Formula, Symmetry, System, measured, Functional, Volume [Å³ per atom]
TaSbS5, I4mm, -, -, DFT (PBE), 37.5
titanium aluminum nitride Ti3AlN4, R-3m, -, -, MACE-MPA-0 (machine-learned potential), 9.3
ZrGe3O8, C222, +0.5% biaxial strain in the (001) plane, -, DFT (PBE), 11.9
intermetallic La3Tl, Pm-3m, +1.5% equibiaxial strain in (001), unstrained La3Tl (Pm-3m): volume 33.75 Å³/atom (diffraction), r2SCAN+D3(BJ), 32.1
strontium hafnium titanium oxide Sr2HfTiO6, P4/m, -, -, MACE-MPA-0 (machine-learned potential), 13.1
intermetallic MnFeNi6, P4/mmm, -0.75% equibiaxial strain in (001), -, DFT (PBE), 11.2
LiBiGe2O6, P4/mmm, pressure: 3 GPa, -, DFT (PBE), 10.7
lead iron nitride Pb2FeN2, I4/mmm, -, -, rev-vdW-DF2, 18.8